Simulation summary

At the LDA level, MgSnSe2 [P4/mmm] (using the MgPbSe2 cell parameters) shows a DOS within ~0.2 eV of EF of 0.092 states/eV per atom.

At the r²SCAN level, Zn2LiGaSe4 [Amm2] shows an onset energy of strong light absorption (abs. coeff. 10/μm) of 2.783 eV, a reflectivity R(λ = 589 nm) of 21.84 %, a n(589 nm) of 2.750, an extinction coefficient at 589 nm of 0.106, a n(193 nm) of 2.208 and an extinction coefficient at 193 nm of 1.832.

According to revTPSS, TaGe [F-43m] (remark: doubtful: it includes the strain energy of another functional's geometry) has a ΔE relative to P213 of 1583 meV/atom.

According to HLE16, Ga2Te5 [C2/c] has a calculated E_gap of 0.91 eV. In experiments on Ga2Te5 (I4/m), the smallest direct gap is 1.36 eV (film, optical absorption corrected for scattering).

At the r2SCAN+D3(BJ) level, MgBiF6 [C2/m] shows a DOS within ~0.2 eV of EF of 0.527 states/eV per atom.

According to GGA-PBEsol, CsAgBr2F [I4/mmm] has a reflectivity R(λ = 589 nm) of 10.18 %, a n(589 nm) of 1.247, an extinction coefficient at 589 nm of 0.710, a n(193 nm) of 2.078, an extinction coefficient at 193 nm of 0.444 and a lowest Γ-point phonon frequency excluding acoustic modes (imaginary reported as negative) of -43.02 cm-1.

According to GGA-PBEsol, LiAgCu4Ga2S8 [Amm2] (under biaxial strain of -2% in the (010) plane) has an atomic volume of 18.1 Å³/atom.

At the r²SCAN level, V5Si [Cmmm] (under biaxial strain of -2% in the (001) plane) shows a lattice parameter a of 3.997 Å, a cell length b of 12.04 Å, a cell length c of 3.219 Å, a ρ of 6.061 g/cc, a nearest-neighbor distance averaged over all atoms of 2.532 Å and a shortest bond length from Si to its first coordination sphere of 2.566 Å.

At the PET-MAD-S 1.6+D3(BJ) (machine-learned potential) level, HfGeN2O [Cc] (under biaxial strain of -0.5% in the (001) plane) shows an atomic volume of 16.6 Å³/atom.

According to AM05, FePdNi [Amm2] has a net magnetic moment μ of 1.28 Bohr magnetons per atom.

According to OFR2, Sn2CdS3 [Cmmm] (Amm2 ordered phase) has a DOS within ~0.4 eV of EF of 0.134 states/eV per atom.

According to GGA-PBEsol, Ca2HfBiO6 [R3] (+1% [1-100] uniaxial strain) has a calculated E_gap of 0.00 eV.

At the r²SCAN level, AuBiS [P1] (using the CuBiS cell parameters) shows a DOS within ~0.2 eV of EF of 0.032 states/eV per atom.

At the r²SCAN level, Pb2SnZnS4 [Pm] shows a hole effective mass (harmonic mean over directions) of 0.649 m_e.

At the GGA-PBEsol level, Ti3GaN [Cmcm] shows a DOS within ~0.2 eV of EF of 0.594 states/eV per atom, a shear modulus (VRH average) of 112.1 GPa, an aggregate Young's modulus Y (VRH) of 275.0 GPa, a Poisson's ratio (Voigt–Reuss–Hill average) of 0.226, a longitudinal acoustic velocity (polycrystalline average) of 7.466 km s⁻¹ and a S-wave velocity of the polycrystalline material of 4.441 km s⁻¹.

At the GGA-PBEsol level, V2Ag5 [I4/mmm] (using the Ti2Ag5 cell parameters) shows a DOS within ~0.2 eV of EF of 0.905 states/eV per atom.

According to HSE, Sc3AuIn2 [P4/mmm] has a DOS within ~0.2 eV of EF of 0.569 states/eV per atom.

At the MACE-MPA-0 (machine-learned potential) level, Sn2Pb2SeTe3 [Cmmm] (at 1 GPa) shows an atomic volume of 32.1 Å³/atom.

According to GGA-PBEsol, CdCN2 [R-3m] (under biaxial strain of -1.6% in the (0001) plane) (remark: doubtful) has a hole effective mass (harmonic mean over directions) of 0.805 m_e.

At the PET-MAD-S 1.6 (machine-learned potential) level, Nb2MoPt [P4/mmm] shows an elastic tensor component C44 of 56.69 GPa, a Poisson's ratio (Voigt–Reuss–Hill average) of 0.352, a longitudinal acoustic velocity (polycrystalline average) of 4.743 km s⁻¹, a S-wave velocity of the polycrystalline material of 2.265 km s⁻¹ and a θD from the mean sound velocity of 296.7 K.

At the HSE level, Na4BaAs2 [R-3m] (+3% biaxial strain in (10-10), no Poisson relaxation) shows a calculated Eg^dir of 0.983 eV, a hole effective mass (harmonic mean over directions) of 0.308 m_e, an E(ε) − E(0) of 9.598 meV/atom and a mean in-plane stress σ∥ (positive = tensile) of 1.711 GPa.

At the PBEsol+DMFT level, V5Se4 [I4/m] (under biaxial strain of +0.75% in the (001) plane) shows a calculated E_gap of 0.00 eV.

According to r²SCAN, Co2B [I4/mcm] (+1.2% biaxial strain in the (001) plane) has a calculated E_gap of 0.00 eV. As measured, unstrained Co2B (I4/mcm) has a band gap of 0 eV (a metal, no gap).

According to r²SCAN, Mg2Hg3Zn2Te7 [R3m] (under biaxial strain of -2.25% in the (10-10) plane) has an atomic volume of 32.2 Å³/atom.